| Compound | Space group | System | Functional | Result | measured |
|---|---|---|---|---|---|
| manganese oxide (Mn$_5$O$_8$) | C2/m | start: r²SCAN | DFT (r2SCAN) | starting DFT (r2SCAN) gap for G0W0 1.00 eV | - |
| Mo2GaC MAX phase | P63/mmc | - | r2SCAN | relative width of the superconducting gap distribution on the Fermi surface in r2SCAN, with any spin-orbit coupling correction 53 %; clean-limit London penetration depth (r2SCAN, with any spin-orbit correction) 51 nm; ξ$_{clean}$ (r²SCAN, incl. spin-orbit coupling correction, if any) 36 nm; λ⟨ω²⟩ (r2SCAN, with any SOC correction) 826 meV²; α²F-weighted log-average phonon energy from r2SCAN, including any correction for SOC 20.4 meV | - |
| LuTiSbO$_6$ | P312 | - | r2SCAN | phonon thermal conductivity κ$_{ph}$ in the direction where it is highest, from the Boltzmann equation with r2SCAN at room temperature 9.10 W/mK | - |
| Ta5Si3N | P63/mcm | - | r2SCAN | density ρ 12.96 g cm⁻³; ΔE vs. competing phases 57 meV/atom; cohesion energy 7.22 eV per atom; density of states at the Fermi energy 0.33 per eV per atom | - |
| wurtzite beryllium selenide | P6$_3$mc | - | r2SCAN | atomic volume 17.3 Å³/atom | - |
| NaCaMgFeSi$_4$O$_{12}$ | C2 | - | r2SCAN+U | minimum optical phonon frequency at q = 0 113 cm⁻¹ | - |
| Zn2GeSiP4 | I-4 | - | G0W0@r2SCAN (with r2SCAN's spin-orbit coupling added) | theoretical G0W0+SOC direct band gap 2.18 eV; theoretical minimum direct gap minus fundamental gap from G0W0 with spin-orbit coupling 0.13 eV | - |
| Ba2InTaO6 | Fm-3m | - | r2SCAN | κ$_L$ along a at room temperature (BTE, r2SCAN) 6.63 W/mK; lattice contribution to the thermal conductivity along b at room temperature (Boltzmann transport, r2SCAN meta-GGA) 6.63 W/mK; κ$_L$ along c at room temperature (r2SCAN-BTE) 6.63 W/mK; r2SCAN BTE mean free path Λ$_{50}$ at 50% thermal conductivity accumulation at room temperature 14.7 nm; isotopically pure average lattice thermal conductivity at room temperature (r2SCAN, BTE) 6.66 W/mK; four-phonon (4ph) share of scattering among the phonons responsible for heat transport at room temperature from the Peierls–Boltzmann equation in r2SCAN 14.4 % | - |
| Li2Ga7 | R3m | (11-20) surface | r2SCAN | WF 4.01 eV | - |
| zinc-blende MgSe | F-43m | - | DD-r2SCANH with spin-orbit coupling | theoretical bandgap 4.52 eV | band gap 4.0 eV (zincblende) |
| BaZrTeO$_6$(0001) surface | P$\bar{3}$1c | - | r2SCAN | surface formation energy 0.71 J m⁻² | - |
| MgZn3O4 | Cm | - | AMSET without the carriers' screening of phonons (r2SCAN's bands fitted to HSE06's, with spin-orbit coupling) | μ$_p$ at 900 K from AMSET 1 cm²/(V s); p-type PF_max (AMSET, 900 K) 6.4 μW/(cm K²); thermoelectric power from AMSET for 10¹⁹ holes/cm³ at 900 K 603 μV K⁻¹; dimensionless figure of merit at 900 K, optimized over hole concentration, for an assumed phonon thermal conductivity 0.48; AMSET hole mobility along the second-best axis at 900 K 1 cm²/(V s); inverse hole lifetime due to polar phonons in the impurity-free crystal at 900 K 650.6 per ps | - |
| Mg3Ga3Al | Imm2 | (105) surface | r2SCAN | surface formation energy 0.77 J m⁻² | - |
| FeSi$_4$P$_4$ | P1 | - | HSE06 | theoretical bandgap 1.85 eV | band gap 1.18 eV (powder, diffuse reflectance) |
| Ta3Al2N | P4132 | - | r2SCAN | G 133 GPa; Young's modulus of elasticity 333 GPa | - |
| titanium(III) oxyfluoride | Pmmn | - | r2SCAN, from the optical spectrum | ħω_p (Drude) 3.77 eV | - |
| PtGeSe | Pca2$_1$ | - | Boltzmann equation in the hybrid HSE06 | relative weight of the Wigner coherence term in κ$_{lat}$ at room temperature (BTE with the HSE06 hybrid functional) 0.38 %; κ$_L$,max/κ$_L$,min at room temperature (HSE06, BTE) 1.32; lattice thermal conductivity along the least conductive direction at room temperature (BTE, HSE06) 15.39 W/mK; phonon ⟨Γ/ω⟩ at room temperature (HSE06, BTE) 0.28 %; directionally averaged HSE06 κ$_L$ at room temperature 18.1 W/mK | - |
| lanthanum iron boride (La$_5$Fe$_2$B$_6$) | R$\bar{3}$m | (0001) facet | r2SCAN+rVV10 | WF 3.07 eV | - |
| AcVO3 | Pm-3m | - | r2SCAN | B$_0$ 193 GPa | - |
| HfGeTe$_3$ | Pnma | - | r2SCAN+rVV10 | κ$_L$ along a at room temperature (BTE, r2SCAN) 0.50 W/mK; lattice contribution to the thermal conductivity along b at room temperature (Boltzmann transport, r2SCAN meta-GGA) 3.58 W/mK; κ$_L$ along c at room temperature (r2SCAN-BTE) 0.43 W/mK; r2SCAN BTE mean free path Λ$_{50}$ at 50% thermal conductivity accumulation at room temperature 15.4 nm; isotopically pure average lattice thermal conductivity at room temperature (r2SCAN, BTE) 1.52 W/mK; four-phonon (4ph) share of scattering among the phonons responsible for heat transport at room temperature from the Peierls–Boltzmann equation in r2SCAN 9.1 % | - |
| ordered Cd$_{0.2}$Zn$_{0.8}$Te | P3m1 | - | HSE06 | theoretical smallest valence-to-conduction band separation at the same k-point 1.86 eV | - |
| chalcopyrite copper gallium telluride | - | - | HSE06 | theoretical smallest valence-to-conduction band separation at the same k-point 1.33 eV; theoretical band gap with SOC 1.09 eV; density ρ 5.83 g cm⁻³; ΔE vs. competing phases -73 meV/atom | band gap 1.24 eV (300 K, p-type), band gap 1.23 eV (chalcopyrite), density 5.99 g/cm³ (chalcopyrite) |
| scheelite-type strontium molybdate | I4$_1$/a | - | r2SCAN with the gap of HSE06, with independent particles | film k at 248 nm 0.00; index of refraction of the film at 248 nm 2.45 | - |
| cubic double perovskite barium zinc tungstate | - | - | AMSET without the carriers' screening of phonons (r2SCAN's bands fitted to HSE06's, with spin-orbit coupling) | POP share of the total electron scattering rate at 600 K (pure crystal) 100 %; n-type power factor anisotropy at 600 K (AMSET, best-axis peak over worst-axis value at the same doping) 1.0; AMSET power factor at 600 K and optimal electron doping along the most favourable axis 3.3 μW/(cm K²); n-type electrical conductivity from AMSET at a carrier density of 10¹⁹ cm⁻³ and T = 600 K 2 S/cm; electron drift mobility μ computed using AMSET at a carrier density of 10¹⁹ cm⁻³ and 600 K 2 cm²/(V s) | - |